Simulation summary

Q: What does HSE06 give for Sn substituting for Al (next to 1 C and 3 N) in Al8C3N4 (R-3m) (1 in 24)?
A: The density of electronic states g(E) within roughly 0.4 eV on either side of the Fermi level is 0.038 states/eV per atom.

Q: What does HSE06 give for the tetragonal Ni₂Ir(0 0 1) surface (#139) (20.6 Å film) (remark: doubtful: it includes the strain energy of another functional's geometry)?
A: The surface energy per unit area is 2.23 J m-2.

Q: What does PBEsol give for the hexagonal AlV₃Nb₂(101̄0) surface (#194) (8.4 Å film)?
A: The work function Φ is 4.08 eV.

Q: What does SevenNet-l3i5 (machine-learned potential) give for orthorhombic Bi₂HgCaBa (#36)?
A: The B0 is 27 GPa.

Q: What does PBEsol give for the rhombohedral Cr₆Ta₇(101̄1) surface (#166) (8.4 Å film)?
A: The surface energy per unit area is 3.29 J m-2.

Q: What does optB88-vdW give for the hexagonal Pd₆Sb₂P(101̄0) surface (#189) (12.0 Å film)?
A: The work function Φ is 4.83 eV.

Q: What does HSE06 give for a neutral Li interstitial in Li2SrSnSe4 (I-42m) (32-atom cell, from the pure elements) (remark: doubtful: it includes the strain energy of another functional's geometry)?
A: The E_f is 0.42 eV.

Task: estimate the PBEsol result for Sb_Cd (site 1 of 2) in monoclinic ordered Cd₀.₅Hg₀.₅S₀.₅Se₀.₅ (#6) (1 in 8) (remark: doubtful: it includes the strain energy of another functional's geometry).
Answer: substitution energy E_sub 2.17 eV

Q: What does r2SCAN+D3(BJ) give for trigonal IrHf₆Sb₂ (#157)?
A: The density of electronic states g(E) within roughly 0.4 eV on either side of the Fermi level is 0.556 states/eV per atom.

Task: estimate the optB86b-vdW+U result for rhombohedral CuLaO₃ (#167).
Answer: density of electronic states g(E) within roughly 0.4 eV on either side of the Fermi level 0.262 states/eV per atom

Task: estimate the HSE06 result for Sn_Mn in rhombohedral NiMnF₆ (#148) (1 in 4).
Answer: computed max. energy gap near EF 3.448 eV, computed E_LUMO − E_HOMO 3.448 eV, total magnetic moment per cell 17 Bohr magnetons and maximum local spin moment 2.956 Bohr magnetons

Q: What does BEEF-vdW give for orthorhombic PdLuSi (#43)?
A: The density of electronic states g(E) within roughly 0.4 eV on either side of the Fermi level is 0.571 states/eV per atom.

Q: What does PET-OMAD-S (machine-learned potential) give for MoRh3Zn2 (P4/mmm)?
A: The B0 is 210 GPa.

Task: estimate the LDA result for tetragonal ditungsten boride (W₂B) (#140).
Answer: density of electronic states g(E) within roughly 0.4 eV on either side of the Fermi level 0.544 states/eV per atom

Q: What does PBEsol give for Ga substituting for Mg in antifluorite Mg2Ge (Fm-3m) (1 in 32) (remark: doubtful)?
A: The total magnetic moment per cell is 0.172 Bohr magnetons and the maximum local spin moment is 0.001 Bohr magnetons.

Q: What does PBEsol give for a neutral Ba vacancy (site 3 of 4) in Ba4Au3Al (Pmm2) (32-atom cell)?
A: The density of electronic states g(E) within roughly 0.4 eV on either side of the Fermi level is 0.748 states/eV per atom.

Task: estimate the PBEsol result for rhombohedral tungsten diboride (WB₂) (#166).
Answer: cell volume per atom 9.1 Å3/atom
When WB2 (P6/mmm) is measured, the volume is 8.03 Å³/atom (diffraction).

Q: What does r²SCAN give for tetragonal ordered Hf₂.₅Ti₀.₅ZrO (#139)?
A: The enthalpy of formation is -1.14 eV/atom.

Task: estimate the HISS result for tetragonal Fe₃S (#82).
Answer: computed band gap 0.00 eV

Task: estimate the PBEsol result for monoclinic WTa₂Ge₃Si₃ (#5).
Answer: cell volume per atom 14.7 Å3/atom

Task: estimate the LDA result for MnFeIr2Co2Ga2 (P-4m2).
Answer: density of electronic states g(E) within roughly 0.4 eV on either side of the Fermi level 0.627 states/eV per atom, spin polarization near the Fermi level 3.24 % and maximum local spin moment 2.976 Bohr magnetons

Q: What does PBEsol give for the (11-20) surface of Hf3ZrC2N2 (R3m) (8.1 Å film)?
A: The surface energy per unit area is 3.39 J m-2.

Q: What does r2SCAN+D3(BJ) give for a neutral S vacancy (next to 1 Hf and 2 V) in Hf2VSnS8 (P2/m) (36-atom cell, from the pure elements)?
A: The E_f is 1.07 eV.

Task: estimate the r²SCAN result for Ba2SrMgSi2 (Pmc21).
Answer: enthalpy of formation -0.42 eV/atom

Task: estimate the r²SCAN result for orthorhombic Al₆CoRh₂Ru₃ (#71).
Answer: density of electronic states g(E) within roughly 0.4 eV on either side of the Fermi level 0.391 states/eV per atom

Task: estimate the r2SCAN+D3(BJ) result for S_Se (3-fold site) in rhombohedral Sb₃Se₄ (#166) (1 in 16).
Answer: cell length a 4.178 Å, c-axis lattice parameter 37.53 Å, avg. dopant–NN distance (3 neighbors) 2.650 Å and lattice volume change on a per-atom basis -0.323 %

Task: estimate the r²SCAN result for a neutral Fe-on-Mg antisite in MgFeAlO4 (Imma) (28-atom cell) (remark: doubtful: the moment doesn't fit the electron count, so bands are partly filled on this k-mesh).
Answer: total magnetic moment per cell 4.198 Bohr magnetons and maximum local spin moment 4.031 Bohr magnetons

Q: What does HSE06 give for As_Al in 2H-cuprous aluminate (1 in 8)?
A: The cell length a is 2.911 Å, the c-axis lattice parameter is 11.32 Å, the avg. dopant–NN distance (6 neighbors) is 2.075 Å and the lattice volume change on a per-atom basis is 4.238 %.

Q: What does LDA give for neutral Hᵢ in tetragonal BPSe₄ (#82) (30-atom cell)?
A: The total magnetic moment per cell is 0.990 Bohr magnetons and the maximum local spin moment is 0.244 Bohr magnetons.

Task: estimate the B3PW91 result for Ta_Ge in trigonal germanium (Ge) (#164) (1 in 36) (remark: doubtful: the k-mesh, or the interpolation on it, may be too coarse).
Answer: computed max. energy gap near EF 0.613 eV, computed E_LUMO − E_HOMO 0.613 eV, total magnetic moment per cell 3 Bohr magnetons and maximum local spin moment 1.034 Bohr magnetons

Task: estimate the SOGGA result for the hexagonal SnZnYb(101̄0) surface (#186) (4.0 Å film).
Answer: work function Φ 3.66 eV

Task: estimate the LDA result for triclinic Ti₂HfO₆ (#1).
Answer: computed max. energy gap near EF 2.386 eV and computed E_LUMO − E_HOMO 2.386 eV